First-principles data

At the GGA-PBE level, ZrTaTi2Si4 (Pmm2) (at 6 GPa) shows a computed energy gap of 0.0 eV.
At the PW91 level, FePt (R-3m) shows a computed energy gap of 0.0 eV. Experiment gives FePt (P4/mmm) a band gap of 0 eV (metallic, no gap).
According to GGA-PBE, NiSi (Pmmn) (pressurized to 8 GPa) has a computed energy gap of 0.0 eV. Measurements on NiSi (Pnma) at ambient pressure find a band gap of 0 eV (metallic, no gap).
According to GGA-PBEsol, hexagonal CrSi2 has a computed energy gap of 0.3 eV. When it is measured, the band gap is 0.35 eV (C40, thermal gap, resistivity and Hall effect).
At the HSE06@PBE level, ordered In0.75Ga0.25Se0.5S0.5 (P3m1) shows a computed energy gap of 1.3 eV.
At the DFT-LDA level, ordered Ga0.125Al0.875N (Cm) shows a computed energy gap of 3.9 eV.
At the HSE06 hybrid DFT level, Au4NBr (P-43m) shows a computed energy gap of 1.9 eV.
At the GGA-PBEsol level, InGa2Sb3 (I-4m2) shows a computed energy gap of 0.0 eV.
According to PBE0@PBE, MoSSe (P-6m2) (uniaxial [0001] strain of -1%) has a computed energy gap of 1.8 eV. In the lab, MoSSe (P3m1) shows an optical gap of 1.68 eV (film, 1 layer, photoluminescence).
According to GW (G₀W₀@PBE), LiC (Immm) (+3% biaxial strain in the (010) plane, other dimensions held) has a computed energy gap of 5.4 eV.
According to HSE06 hybrid DFT, Pb2TiRuO6 (I4/m) (+0.8% uniaxial strain along [001]) has a computed energy gap of 0.0 eV.
At the PBE+D3(BJ) level, ordered Mg0.25Cd0.75S (Amm2) (ε = -4.5% along [001], all other strain components zero) shows a computed energy gap of 1.5 eV.